Calculated properties

- Al2Ga3InAs6 in Pmm2, lattice fixed to that of InGa3Al2P6: HSE12 computed Eg (direct) 1.894 eV
- Ga4YN5 in I4/m: r2SCAN hole conductivity effective mass (directional harmonic mean) 0.458 m_e
- Au2MgSiSSe3 in Cm: r2SCAN (remark: without LO-TO splitting) highest optical phonon frequency at Γ 437 cm^-1
- Pt3TeS5 in Cm: rVV10 density of states within about 0.4 eV of the Fermi energy 0.212 states/eV per atom
- AlCuIrNb in F-43m: r2SCAN heat of formation -0.57 eV atom⁻¹
- InGaN2 in P-4m2: PBEsol polycrystalline shear modulus in the Voigt-Reuss-Hill approximation 73.73 GPa, VRH Young's modulus 191.4 GPa, frequency of the highest optical mode at Γ in the computed cell 611.2 cm^-1, E_mix (ref. GaN and InN, both F-43m) 46.85 meV per atom, Poisson's ratio (Hill) 0.298, vL (polycrystal) 6.220 km/s
- ScNb2B6 in P6/mmm: HSE06 average volume per atom 9.2 Å^3/atom
- ordered In0.2Al0.8N in I-4: TPSS computed energy band gap 2.84 eV [lab value: In0.2Al0.8N (alloy, P63mc): band gap 4.44 eV (film, in the basal plane, 300 K, spectroscopic ellipsometry)]
- Sn2Si2CGe3 in Cm: HSE06 average volume per atom 21.4 Å^3/atom
- MgCaSe2 in P4/mmm, -1.5% biaxial strain in (100), no Poisson relaxation: r2SCAN average nearest-neighbor distance 2.825 Å, shortest bond length from Ca to its first coordination sphere 2.825 Å, maximum distance from Ca to its first-shell neighbors 2.845 Å
- RbSnScF6 in P1: PBEsol computed energy band gap 4.51 eV
- Cs2TeBr4I2 in I4/mmm: HSE06 computed energy band gap 2.27 eV [lab value: Cs2TeBr4I2 (alloy, Fm-3m): band gap 1.73 eV (300 K, UV-vis absorption)]
- AgGe in Cmcm: PET-OMAD-S (machine-learned potential) average volume per atom 17.6 Å^3/atom
- Ru2Si3 in I4/mmm: HSE06 (remark: without LO-TO splitting) highest optical phonon frequency at Γ 441 cm^-1
- ordered Cd0.5Zn0.5SiP2 in I-4: AFQMC cohesion energy 3.573 eV atom⁻¹
- Ti2BaKO6 in Pmm2: MACE-MPA-0 (machine-learned potential) lowest zone-center optical phonon frequency (negative if imaginary) 30.21 cm^-1
- CoNbTi4 in P4/mmm, +6.75% shear, axes [001] and [100]: r2SCAN computed energy band gap 0.00 eV
- Ca2PF in Pmmn, +3% biaxial strain in (001), no Poisson relaxation: rVV10 computed Eg (direct) 1.183 eV
- ordered Cs0.5K0.5NaTe in P4mm, +2.4% equibiaxial strain in (110): DD-RSH-CAM computed energy band gap 3.38 eV
- Ga5InP3Sb3 in P3m1, -2% equibiaxial strain in (11-20): PET-MAD-S 1.6 (machine-learned potential) E(ε) − E(0) 7.960 meV per atom, mean in-plane stress (negative in compression) -2.550 GPa
- Ta2O5 in Pmmn, ε_[001] = +1%, uniaxial: r2SCAN average volume per atom 13.9 Å^3/atom [lab value: unstrained Ta2O5 (Pmmm): volume 12.73 Å³/atom (diffraction)]
- Ba2SiO4 in Fddd: PBE0+SOC computed energy band gap 6.34 eV
- ordered Na0.5Li0.5CaSb0.25As0.25P0.5 in Pm: HSE06 average volume per atom 26.5 Å^3/atom
- SrPbTi2SnO8 in Cm: vdW-DF-cx (remark: doubtful: it includes the strain energy of another functional's geometry) heat of formation -2.61 eV atom⁻¹